- TiCu6Al (space group Pmm2, No. 25), neutral antisite Cu on the Al sublattice (CuAl), 32-atom cell: PBEsol mean density of states in a window of roughly ±0.4 eV centred on E_F 0.481 states/eV per atom
- ordered Sn0.5Ge0.5 (space group P63mc, No. 186), (10-10) surface, 11.2 Å film, hydrogen-capped: LDA ionization potential (IP) 4.51 eV
- AlIn3Sb3N (space group R3m, No. 160): PBE density ρ 5.511 g/cm3, ⟨d_NN⟩ 2.357 Å, lattice constant a 8.606 Å, cell length c 10.58 Å, average nearest-neighbor distance for indium atoms 2.308 Å, average nearest-neighbor distance for aluminum atoms 1.898 Å
- Ta3N5 (space group Cmcm), (001) surface, 15.4 Å film: PBEsol ⟨d_NN⟩ 1.964 Å, film thickness measured between the outermost atomic centers 14.13 Å, min. internuclear distance 1.840 Å
- Li3N (space group P6/mmm), (10-10) surface, 15.6 Å film: PBE ionization potential (IP) 2.73 eV
- ordered Hf0.5Zr0.5GeS (space group P4mm, No. 99), substitutional Si impurity at the Ge site (SiGe), 12.5% Si: r2SCAN (remark: doubtful) mean density of states in a window of roughly ±0.4 eV centred on E_F 0.176 states/eV per atom
- ordered Hf0.25Zr0.25Ti0.5N (space group Pmmm, No. 47), neutral missing Zr atom (VZr), 32-atom cell: PBEsol average outward displacement of the defect's nearest neighbors -0.001 Å, largest displacement of a host atom 0.096 Å
- vacancy-ordered double perovskite Rb2SnBr6, (1 1 1) surface, 6.1 Å film: r2SCAN E_vac − E_CBM 4.51 eV
- beta-SrSi2 (space group I41/amd), (110) surface, 7.8 Å film: r2SCAN+D4 mean density of states in a window of roughly ±0.2 eV centred on E_F 0.463 states/eV per atom
- Al5GaN6 (space group P31m): MACE-MPA-0 (machine-learned potential) lowest zone-centre optic mode frequency (negative when imaginary) 191.1 cm⁻¹
- Sn2SSe (space group Amm2), sheet, 1 layer: rev-vdW-DF2 cleavage energy E_cl 0.49 J/m²
- Ga2Al2GeO8 (space group C2/m, No. 12), (0 0 1) surface, 15.2 Å film: PBEsol ionization potential (IP) 6.76 eV
- B20 CoSi (space group P213), Zn substituting for Si, 1 in 16: PBE (remark: doubtful: the moment doesn't fit the electron count, so bands are partly filled on this k-mesh) total spin moment m_s of the cell 0.513 Bohr magnetons, largest on-site spin moment 0.050 Bohr magnetons
- Na2LiGa3S3Se3 (space group P31m), (10-10) surface, 11.1 Å film: HSE06@PBE (remark: doubtful: the cells may differ in a second way, such as a distortion that only some of them made, so their differences needn't come from the stated change) ionization potential (IP) 6.68 eV
- Zr2Ta5C7 (space group C2/m, No. 12), substitutional P impurity at the C site (PC) (site 3 of 4), 1 in 21: r2SCAN energy of substitution 1.55 eV
- WMo2VO8 (space group Cm): PBE+D3(BJ) ΔE_f -1.94 eV atom⁻¹
- MgZn2O3 (space group P3m1, No. 156): PBEsol theoretical maximum bandgap in the neighbourhood of the Fermi energy 1.148 eV, theoretical highest occupied to lowest unoccupied eigenvalue gap 1.148 eV [expt.: MgZn2O3 (alloy, P63mc): band gap 3.99 eV (film, optical transmission)]
- MoMn (space group Cmmm), (010) surface, 4.2 Å film: PBEsol ⟨d_NN⟩ 2.457 Å, film thickness measured between the outermost atomic centers 2.076 Å, min. internuclear distance 2.357 Å
- ordered CdAl1.5Ga0.5Se4 (space group C2, No. 5): HSE06 theoretical bandgap energy 2.82 eV
- MoSeTe (space group C2/m, No. 12): rev-vdW-DF2 theoretical minimum direct band gap 0.932 eV
- SnCrTe3, freestanding sheet: LDA E_vac − E_F 4.93 eV
- Se2S (space group C2, No. 5): PBE0 (remark: doubtful: it includes the strain energy of another functional's geometry) ΔE_mix vs. P3121 Se and P3121 S 35.42 meV/atom
- ordered Ta0.5Nb0.5Al3 (space group Cmmm, No. 65), substitutional Hf impurity at the Nb site (HfNb), under -0.75% of biaxial strain in the (010) plane ({001} on the underlying tetragonal axes), 1 in 4: MACE-MPA-0 (machine-learned potential) energy of substitution 0.26 eV
- Sn4S6TeSe (space group R3m): PBEsol shear modulus (VRH average) 23.04 GPa, polycrystalline Young's modulus (Hill) 57.64 GPa, highest Γ-point phonon frequency of the simulation cell 299.0 cm⁻¹, mixing energy relative to Sn2S3Se and Sn2S3Te in the R-3m structure 3.326 meV/atom, Poisson's ratio (Hill) 0.251, longitudinal sound speed in the polycrystalline material 3.766 km/s